DFT results

PBEsol predicts that fcc indium has a D(E) averaged from about 0.2 eV below to about 0.2 eV above E_F of 0.437 states/eV per atom and a mean Fermi velocity ⟨v_F⟩ of 14.90 10⁵ m/s.
PBEsol predicts that monoclinic HfTa2Mo2C5 (C2/m, no. 12) has a D(E) averaged from about 0.2 eV below to about 0.2 eV above E_F of 0.300 states/eV per atom.
LDA gives Pb2CGe (P3m1) a D(E) averaged from about 0.2 eV below to about 0.2 eV above E_F of 0.440 states/eV per atom.
PBE+D3(BJ) predicts that orthorhombic GaAlNAs (Pmm2, no. 25) (-3% [001] uniaxial strain, lateral dimensions fixed) has a D(E) averaged from about 0.2 eV below to about 0.2 eV above E_F of 0.130 states/eV per atom, a strain-induced change in total energy of 6.054 meV per atom and a uniaxial stress σ (positive in tension) of -4.217 GPa.
LDA predicts that tetragonal ordered NiGa0.5Al0.5 (P4/mmm, no. 123) has a D(E) averaged from about 0.2 eV below to about 0.2 eV above E_F of 0.399 states/eV per atom and a mean Fermi velocity ⟨v_F⟩ of 7.167 10⁵ m/s.
rev-vdW-DF2 gives MoAlB MAB phase (at 15 gigapascals) a D(E) averaged from about 0.2 eV below to about 0.2 eV above E_F of 0.221 states/eV per atom.
r²SCAN predicts that tetragonal Cd4Sb2O (I4/mmm, no. 139) has a D(E) averaged from about 0.2 eV below to about 0.2 eV above E_F of 0.186 states/eV per atom.
MS2 predicts that fluorite-type lutetium dihydride has a D(E) averaged from about 0.2 eV below to about 0.2 eV above E_F of 0.188 states/eV per atom and a mean Fermi velocity ⟨v_F⟩ of 7.403 10⁵ m/s.
PBE predicts that tetragonal Zr2HF (P-4m2, no. 115) has a D(E) averaged from about 0.2 eV below to about 0.2 eV above E_F of 0.497 states/eV per atom and a mean Fermi velocity ⟨v_F⟩ of 3.308 10⁵ m/s.
revPBE gives tetragonal SrTaO2Se (P4/mmm, no. 123) a D(E) averaged from about 0.2 eV below to about 0.2 eV above E_F of 0.302 states/eV per atom.
PBEsol gives hexagonal HfRhGe (P-62m, no. 189) (at 2 gigapascals) a D(E) averaged from about 0.2 eV below to about 0.2 eV above E_F of 0.639 states/eV per atom.
LDA (VWN) gives tetragonal CaMnBi2 (P4/nmm, no. 129) ((110)-plane biaxial strain: -3%) a D(E) averaged from about 0.2 eV below to about 0.2 eV above E_F of 0.443 states/eV per atom and a highest spin magnetic moment among all atomic sites of 3.472 μ_B. When unstrained CaMnBi2 (P4/nmm) is measured, the ordered moment is 3.68 μB (single crystal, for Mn, 50 K, single-crystal neutron diffraction).